DFT results

At the r²SCAN+rVV10 shifted to the HSE06 gap level, C₁₆H₂₈Cl₂Pt (P1̄) shows a refractive index at 589 nm for light polarized at 41° to b of 1.74, an index of refraction at 44° to the a-axis for a wavelength of 589 nm of 1.81 and an index of refraction at 589 nm for light polarized 38° from the c-axis of 1.87.

At the r2SCAN level, Ag₃BiF₈ (silver bismuth fluoride) (P2) shows a net spin magnetisation including spin-orbit coupling of 1.97 μB per formula unit.

At the r²SCAN shifted to the HSE06 gap level, AgNb₂O₆ (silver niobium oxide) (P2₁/c) shows an index of refraction along b at a wavelength of 589 nm of 2.18, an index of refraction at 8° to the a-axis for a wavelength of 589 nm of 2.31 and an index of refraction at 589 nm almost perpendicular to the ab-plane of 2.19.

According to r²SCAN+U shifted to the HSE06 gap, Tl₂MnGeF₆ (Fm3̄m) has a threshold energy for direct absorption of 10 per micrometer of 4.82 eV, a 589 nm absorption coefficient due to k-conserving transitions of 0.00 per μm and an ideal PCE at 0.5 μm absorber thickness (direct transitions only) of 0.8 %.

According to r²SCAN+rVV10, PuBr2Cl2 (Cmmm) has a volume magnetization μ0M of 0.30 T.

According to r2SCAN, Rh5Ir3 (P4/mmm) has a D(EF) with spin-orbit interaction of 1.09 per eV per atom and an E_coh (SOC) of 5.71 eV atom⁻¹.

At the HSE06 level, KThSb₂Se₆ (P2₁/c) shows a calculated band gap Eg of 1.12 eV.

According to r2SCAN, Rb₂Cr₂O₇ (rubidium chromium oxide) (C2/c) has an electron effective mass for density of states calculations of 17 m0, a Nc at room temperature of 1.8e+21 per cm³, an energy difference between the first and second conduction bands of 0.00 eV, a valence-band hole effective mass of 27 m0, a mdh* of 22 m0 and an effective density of states in the valence band at room temperature of 2.5e+21 per cm³.

At the r²SCAN+rVV10 level, Ba2TbInSe5 (Cmc21) shows a 5p orbital population per Ba atom (occupied states) of 6.0, an occupied Ba 5p band center relative to the valence band maximum of -12.17 eV, a 5d orbital population per Tb atom (occupied states) of 1.8, a 5s orbital population per In atom (occupied states) of 1.0, an occupied In 5s band center relative to the valence band maximum of -5.91 eV and a 5p orbital population per In atom (occupied states) of 1.6.

According to r²SCAN+rVV10, Nb₂PTe₂ (R3̄m) has a principal component of the electric field gradient at the niobium site of -2.05 ×10²¹ V/m², an asymmetry parameter of the electric field gradient at Nb of 0.00, an abs(CQ) for Nb of 15.8 MHz, a highest pure quadrupole resonance frequency of niobium of 2.64 MHz, a principal component of the electric field gradient at the phosphorus site of 0.95 ×10²¹ V/m² and an asymmetry parameter of the electric field gradient at P of 0.00.

According to r2SCAN, Rb₂Cu₃RhF₁₂ (rubidium copper rhodium fluoride) (R3̄m) has a volume magnetization μ0M of 0.077 T and a P(EF) of -6 %.

At the r2SCAN level, Ba₃Sn₂Ge₄ (barium tin germanide) (C2/m) shows a DOS at the Fermi level of 0.061 per eV per atom.

According to r²SCAN+rVV10, Na₃Sr₃Sb₂P (P6̄2m) has an energy separation ΔE to the next valence band of 0.23 eV.

According to r2SCAN, K₂PuSi₂O₆ (R3̄m) has a total magnetic moment per atom of 0.00 μ_B/atom.

At the r2SCAN level, Rb₂KTcO₄ (rubidium potassium technetium oxide) (I4̄) shows a mh* (ab plane) of 13 m0 and a hole mass parallel to the c-axis of 7.7 m0.

At the r²SCAN+SOC level, CuBSe₂ (Pna2₁) shows a ΔSO of 0.17 eV, a valence-band spin splitting Δv of 0.00 meV, a valence-band spin-splitting strength αv of 0.13 eV Å and a conduction-band spin splitting Δc of 0.00 meV.

At the r²SCAN+U level, UAm3O7 (Cmcm) shows a formation energy from the elements of -3.46 eV atom⁻¹.

According to r2SCAN, the Hf-Mn-Al compound HfMnAl (Amm2) has a total magnetic moment per atom of 0.33 μ_B/atom.

At the r²SCAN+SOC level, Rb₃AlP₂ (rubidium aluminum phosphide) (Ibam) shows a valence-band spin splitting Δv of 0.00 meV, a valence-band spin-splitting strength αv of 0.00 eV Å, a conduction-band spin splitting Δc of 0.00 meV and a spin-splitting parameter α of the conduction band of 0.00 eV Å.

According to HSE06, C₂₀H₂₅NO₅ (P1) has a calculated band gap Eg of 4.84 eV.

According to r2SCAN, CuMgRhO4 (Imma) has a volume magnetization μ0M of 0.31 T and a P(EF) of -100 %.

At the r2SCAN level, the Ba-Au-Zn compound Ba₃Au₄Zn₇ (C2/m) (remark: metallic, and in good metals electrons carry most of the heat) shows a Pugh's ratio B/G of 2.61, a longitudinal elastic wave velocity (vl) of 2.82 km/s, a shear sound velocity of 1.42 km/s, an average elastic wave velocity vm of 1.59 km/s, a Debye characteristic temperature of 167 K and a glass limit of κ_lat of 0.39 W/m·K.

According to r2SCAN, aragonite CaCO₃ (Pnma) has a principal component of the electric field gradient at the calcium site of -0.42 ×10²¹ V/m², an asymmetry parameter of the electric field gradient at Ca of 0.15, an abs(CQ) for Ca of 0.412 MHz, a highest pure quadrupole resonance frequency of calcium of 0.088 MHz, a principal component of the electric field gradient at the carbon site of 3.16 ×10²¹ V/m² and an asymmetry parameter of the electric field gradient at C of 0.06. Experiment gives CaCO3 (Pnma) a quadrupole coupling of 0.25 MHz (for Ca, give or take 0.05, for ⁴³Ca, by solid-state nuclear magnetic resonance, on powdered pearl and coral).

According to r2SCAN, the Na-Hg compound Na₃Hg₂ (P4₂/mnm) has a C_abs/V of a small sphere in water (400–700 nm) of 59 μm²/μm³ and a C_abs/V of a small sphere in water (700–1350 nm) of 3.6 μm²/μm³.

At the r2SCAN level, the Rh-Pt-Cu-Al compound RhPtCuAl (F4̄3m) shows a D(EF) with spin-orbit interaction of 0.36 per eV per atom and an E_coh (SOC) of 5.16 eV atom⁻¹.

According to r2SCAN, SrLaNi₂P₂ (strontium lanthanum nickel phosphide) (P3̄m1) has an occupied P 3p band center relative to the Fermi level of -3.28 eV.

According to r2SCAN, Ba₂AlF₇ (barium aluminum fluoride) (C2/c) has a band gap pressure coefficient of 103 meV/GPa, a calculated dE_g/d ln V of -5.54 eV, a calculated direct-gap volume deformation potential aV of -5.54 eV and a bulk modulus (K) of 53.7 GPa.

At the r²SCAN+rVV10 level, olivine-type Mn₂SnSe₄ shows a mean Bader effective charge QB of Mn of 1.19 e, a mean Bader effective charge QB of Sn of 1.28 e and a mean Bader effective charge QB of Se of -0.91 e.

According to r2SCAN, hexagonal Mn₃Sn has a stiffness matrix element C11 of 137 GPa, a stiffness matrix element C12 of 46.2 GPa, a stiffness matrix element C13 of 38.6 GPa, a stiffness matrix element C33 of 168 GPa and a stiffness matrix element C44 of 46.1 GPa. When Mn3Sn (P63/mmc) is measured, the C13 is 18.1 GPa (hexagonal kagome, antiferromagnetic, single crystal, 300 K, resonant ultrasound spectroscopy), the C33 is 165.3 GPa (hexagonal kagome, antiferromagnetic, single crystal, 300 K, resonant ultrasound spectroscopy) and the C44 is 52 GPa (hexagonal kagome, antiferromagnetic, single crystal, 300 K, resonant ultrasound spectroscopy).

At the r2SCAN level, the Ca-Sc-Ir compound CaScIr (P4/nmm) shows a Ca-3d N(EF) per eV per Ca atom of 0.18, a Sc-3d N(EF) per eV per Sc atom of 0.28 and an Ir-5d N(EF) per eV per Ir atom of 0.15.

According to r²SCAN+rVV10, La₂BiN (lanthanum bismuth nitride) (P4/nmm) has an imaginary dielectric function ε2 (interband only) at 3 eV of 12 and an imaginary dielectric function ε2 (interband only) at 5 eV of 8.8.

At the r²SCAN+rVV10 level, Rb₂Pm₂HfSe₆ (rubidium promethium hafnium selenide) (C2/m) shows an electron effective mass for density of states calculations of 0.89 m0, a Nc at room temperature of 2.1e+19 per cm³, an energy difference between the first and second conduction bands of 0.26 eV, a valence-band hole effective mass of 0.72 m0, a mdh* of 1.4 m0 and an effective density of states in the valence band at room temperature of 4.2e+19 per cm³.